Simulation summary

At the r²SCAN level, Na2Ta2Se3S (P3m1) ((0001) in-plane biaxial strain of +1%) shows a computed bandgap energy of 0.70 eV.
At the r2SCAN+SOC level, lanthanum palladium indium silicide (La2Pd4In3Si) (P-4m2) shows a computed bandgap energy of 0.00 eV.
At the HSE06 level, lead mercury zinc selenide (PbHgZnSe3) (P3m1) shows a computed bandgap energy of 1.36 eV.
According to r²SCAN, TiVO4 (Pmc21) (on the lattice of NbVO4) has a computed bandgap energy of 0.62 eV.
According to r2SCAN+rVV10, Ga2STe2 (R-3m) (using the Sb2STe2 cell parameters) has a computed bandgap energy of 0.00 eV.
At the HISS level, SrPd3B (Imma) shows a computed bandgap energy of 0.00 eV.
According to PBEsol+U, PrAgAl3 (I4mm) (remark: doubtful: the cell isn't fully relaxed) has a computed bandgap energy of 0.00 eV.
At the HSE06 level, Ca5MgTe5S (Cm) shows a computed bandgap energy of 2.40 eV.
At the HSE06 level, Y4IrNi3 intermetallic (I4/mmm) shows a computed bandgap energy of 0.00 eV.
At the HSE06 level, Ti2Pt2Se5Te3 (Pm) shows a computed bandgap energy of 0.00 eV.
According to r²SCAN, tungsten molybdenum sulfide (W3MoS8) (Imm2) (-3% biaxial strain parallel to (010), zero out-of-plane strain) has a computed bandgap energy of 1.12 eV. Experiment gives Mo0.25W0.75S2 (alloy, P63/mmc) an optical gap of 1.9 eV (1 layer, reflectance contrast at room temperature).
At the HSE06+D3 level, AlBr2I (C2/m) shows a computed bandgap energy of 4.05 eV.